Calculated properties

formula; space group; case; functional; remark; result; measured
PdNb2Se6; C2/m, #12; -; r2SCAN+rVV10; -; energy of formation -0.8 eV/atom; -
Hf3P4; I-43d, #220; -; PET-OMat-S (machine-learned potential); -; bulk modulus 132 GPa; -
Sr4SnAs; Cmcm, #63; -; r²SCAN; -; energy of formation -0.8 eV/atom; -
V6PtNi; Pm-3, #200; -; PBEsol; without LO-TO splitting; top optical phonon 313 cm-1; -
AgInGa4S4Se4; P-42m, #111; -; LDA; -; volume 23 Å³/atom; -
BaO; F-43m, #216; -; PBEsol; -; "transverse speed of sound in a polycrystal 1.390 km/s; elastic Debye temperature 160.2 K"; BaO (rock salt, Fm-3m): transverse speed of sound 2.473 km/s (280 K, adiabatic, Hill average of single-crystal constants, ultrasonic pulse), Debye temperature 297 K (296 K, from elastic constants, Hill average of single-crystal constants)
Rb3K3Hg3Te2Se; Imm2, #44; under an applied pressure of 1 GPa; r²SCAN; -; "longest distance from Rb to its first shell of neighbours 4.413 Å; change in volume -5.094 %"; -
TiO2-II; Pbcn, #60; -1% (001) biaxial strain; PBEsol; without LO-TO splitting; top optical phonon 818 cm-1; unstrained TiO2 (P42/mnm): highest zone-centre phonon 828 cm⁻¹ (300 K, polarised Raman)
Ag3PO4; R3c, #161; -; BLYP; -; calculated smallest direct gap 0.832 eV; -
InGa4PAs4; R3m, #160; -; r2SCAN+SOC; -; volume 23 Å³/atom; -
Cu3Al; R-3m; -; HSE12s; -; calculated band gap 0.0 eV; -
Ba2TlAlO5; Imma; -; MACE-MPA-0 (machine-learned potential); -; energy of formation -2.4 eV/atom; -